Simulation summary

At the r²SCAN level, the rubidium carbide Rb2C2 (No. 189) shows a ΔHf of 0.19 eV atom⁻¹. According to GGA-PBE, HfAl2Ge (I4/mmm) has a crystal density of 7.34 g cm⁻³, an energy above the convex hull of competing phases of 23 meV atom⁻¹, an atomisation energy per atom of 4.61 eV atom⁻¹ and a D(EF) of 0.42 per eV per atom. In the lab, ZnGeAs2 (I-42d) shows a band gap of 1.15 eV. According to rev-vdW-DF2, ZnGeAs2 (No. 115) has a calculated band gap of 0.00 eV. At the r²SCAN level, K3NbO4 (I-42m) shows a V/N of 21.6 Å³/atom. At the HSE level, CaCO3 (No. 198) shows a calculated direct band gap of 6.99 eV. Measurements on Ag3SI (R3) find a volume of 23.06 Å³/atom (diffraction). According to HSE06+D3, gamma-Ag3SI has a V/N of 22.3 Å³/atom. At the r²SCAN level, Sc4Ru7SiAs5 (I4mm) shows a K0 of 183 GPa. At the r2SCAN+D4 level, POF3 (No. 164) shows a lattice energy UL of 48.1 kJ mol⁻¹.